Y₂Ru₃Ni (R3̄m), neutral H in an interstitial position (Hᵢ), 24-atom cell, from the pure elements by DFT-PBEsol → formation energy E_f 0.03 eV
Pb₄TeSe₃, 2D sheet by DFT-PBEsol → mean NN distance 2.838 Å, thickness d from the bottommost to the topmost atom 3.192 Å, lattice constant a 6.215 Å, mean Se–neighbor distance (5 nearest neighbors) 3.044 Å, mean Te–neighbor distance (5 nearest neighbors) 3.109 Å
GaAl₂SbAs₂ (100) (I4̄m2), 8.4 Å film by DFT-r2SCAN → ionisation energy 5.12 eV
Ni₄GeSi₃ (Pm), substitutional As on the Si site (As_Si) (site 1 of 3), 1 in 12 by DFT (LDA) (remark: doubtful: it includes the strain energy of another functional's geometry) → substitution energy 0.79 eV
CoPtGeSi (100) (P2₁), 14.4 Å film by DFT-PBE → work function 4.66 eV
CaCdS2O8 (Amm2), (010) surface, 6.9 Å film by DFT-PBEsol → ionisation energy 7.62 eV
Ga3AlN4 (P3m1), (11-20) surface, 4.7 Å film by HSE06@PBE → calculated bandgap 2.67 eV [experiment: Al0.25Ga0.75N (alloy, amorphous): optical gap = 4.1 eV (film, from transmission cutoff near 300 nm, UV-visible transmission)]
Mg₂SSe (112̄0) (R3̄m), 3.8 Å film by MACE-MPA-0 (machine-learned potential) → surface energy γ 0.49 J/m^2
BiRuO₃ (R3c), substitutional Sn on the Bi site (Sn_Bi), 1 in 6 by DFT-PBEsol → lattice constant a 5.724 Å, c-axis lattice parameter 12.30 Å, mean dopant-site bond length (CN = 6) 2.289 Å, change in cell volume per atom -1.300 %
CsRbPt₃S₄ (Fmm2) by DFT-PBEsol → bulk modulus B 24 GPa
TaNbO₅ (P2₁/m) by HSE06@PBE → calculated largest E_g near the Fermi energy 3.748 eV, calculated occupied-unoccupied gap 3.748 eV
Ga₄AlN₃P₂ (R3m) by MACE-MPA-0 (machine-learned potential) → single-crystal elastic constant C44 49.46 GPa
CoPd₂Ni₂ (I4mm) by DFT-PBEsol → mean atomic volume 12.2 Å³ per atom
Hf₃Zr₃N₄O₆ (Cm), substitutional vanadium on the Hf site (site 3 of 3), 16.7% V by r²SCAN+D3(BJ)-ATM → net spin magnetisation per cell 1 μ_B, largest local spin magnetic moment μ_spin 0.843 μ_B
MgCdZn2Si2O8 (C2/m) by PBE+D3 → electron effective mass 0.30 m_0
Sr₂CuO₃ (Immm) by PET-MAD-S 1.6 (machine-learned potential) → mean atomic volume 14.5 Å³ per atom [experiment: volume = 14.54 Å³/atom (diffraction)]
Ge3Si2C3 (P3m1), neutral Ge-on-Si antisite (site 1 of 2), 32-atom cell by PBE+D3(BJ) → DOS within ~0.4 eV of E_F 0.115 states/eV per atom
zinc-blende AlP (F-43m), (110) surface, 5.8 Å film by DFT (LDA) → ionisation energy 5.90 eV
TiNiSi₂ (Pmn2₁), substitutional Hf on the Ti site (Hf_Ti), 25% Hf by DFT-PBEsol → DOS within ~0.4 eV of E_F 0.389 states/eV per atom
hcp Ag (P63/mmc) by DFT-PBE (remark: doubtful) → DOS within ~0.4 eV of E_F 0.275 states/eV per atom
monoclinic WP₂ (110), 11.6 Å film by PET-MAD-S 1.6 (machine-learned potential) → surface energy γ 1.42 J/m^2
Ga₂AlP₂As (P3m1) by DFT-PBEsol → bulk modulus B 80 GPa
Ga₈Se₅S₃ (P1), substitutional Cl on the S site (Cl_S) (site 2 of 3), 1 in 6 by vdW-DF-cx (remark: doubtful: the moment doesn't fit the electron count, so bands are partly filled on this k-mesh) → net spin magnetisation per cell 0.556 μ_B, largest local spin magnetic moment μ_spin 0.097 μ_B
Ti₂HfCN₂ (110) (I4/mmm), 4.4 Å film by DFT-r2SCAN → work function 2.63 eV